{"compound": "Sc3Pt2Mg", "space_group": "P4/mmm", "method": "GGA-PBEsol", "ρ_0λ within the basal plane [10⁻¹⁶ Ω m²]": 9.916, "ρ × λ parallel to the c axis [10⁻¹⁶ Ω m²]": 34.31, "Poisson's ratio (Voigt–Reuss–Hill average)": 0.303, "longitudinal sound velocity v_l (polycrystalline) [km/s]": 4.223, "transverse wave speed c_T in a polycrystalline solid [km/s]": 2.247, "elastic-constant Debye temperature T_D [K]": 281.2}
{"compound": "Rh2CuAl", "space_group": "Fm-3m, no. 225", "method": "MACE-MPA-0 (machine-learned potential)", "formation energy [eV atom⁻¹]": -0.55}
{"compound": "SrPtSO6", "space_group": "P312", "method": "HSE06 hybrid DFT", "computed bandgap energy [eV]": 4.02}
{"compound": "AgInTe2", "space_group": "P-4m2", "expt.": "AgInTe2 (I-42d): thermal conductivity 2.05 W/(m K) (polycrystal, 295 K, laser flash); AgInTe2 (chalcopyrite, I-42d): thermal conductivity 1.55 W/(m K)", "method": "GGA-PBEsol", "remark": "doubtful: two programs disagree under PBEsol", "300 K lattice thermal conductivity (LTC) transverse to the c axis [W/mK]": 3.090, "c-axis component of the lattice thermal conductivity tensor at room temperature [W/mK]": 2.821}
{"compound": "Ti3MoRu2", "space_group": "P4/mmm, no. 123", "system": "same cell size and shape as Zr3MoRu2", "method": "GGA-PBEsol", "lowest optical phonon frequency at Γ (imaginary shown as negative) [cm-1]": 80.82}
{"compound": "Al3GaSi2O10", "space_group": "Pnn2, no. 34", "method": "GGA-PBEsol", "bulk modulus B_0 [GPa]": 145}
{"compound": "TiN2O6F2", "space_group": "P-3", "method": "rVV10", "remark": "without LO-TO splitting", "maximum zone-center phonon frequency (no LO-TO splitting) [cm-1]": 977}
{"compound": "Ga2AlN3", "space_group": "P3m1, no. 156", "system": "+2% [0001] uniaxial strain", "method": "PET-MAD-S 1.6+D3(BJ) (machine-learned potential)", "energy difference ΔE with respect to the unstrained lattice [meV/atom]": 5.320, "σ_uniaxial (tensile > 0) [GPa]": 7.828}